HfZr5N6 (P-6m2) by optB88-vdW -> density of states within about 0.4 eV of the Fermi energy 0.284 states/eV per atom
spinel ZnRh2O4 by SevenNet-l3i5 (machine-learned potential) -> cell volume per atom 11.6 Å3/atom [expt.: volume = 11.12 Å³/atom (diffraction)]
W7Mo (P-4m2) by DFT (PBE) -> density of states within about 0.4 eV of the Fermi energy 0.462 states/eV per atom
rhombohedral ordered TiCl1.5Br1.5 (R3), ultrathin sheet, 2 layers by r2SCAN+rVV10 (remark: doubtful: the run may have ended in a false, metastable or unconverged electronic or spin state) -> density of states within about 0.2 eV of the Fermi energy 0.752 states/eV per atom, degree of spin polarisation around EF 100 %
AgAuF4 (I4/mcm), O substituting for F, 6.25% O by DFT-LDA -> total magnetic moment per cell 1.001 μB, largest atomic spin magnetic moment 0.275 μB
monoclinic Y2TaNbO8 (C2), barium atom occupying an yttrium lattice site (Ba_Y) (site 2 of 2), 1 in 4 by DFT (PBE) -> ΔE_sub 5.16 eV
HfSeTe, Sb substituting for Te in a sheet, 1 in 12 by DFT (PBEsol) -> electron work function 4.85 eV
orthorhombic ordered Ge0.5Si0.5O2 (P21212), (010) surface plane, 9.4 Å film by DFT (PBEsol) -> calculated minimum direct band gap 3.015 eV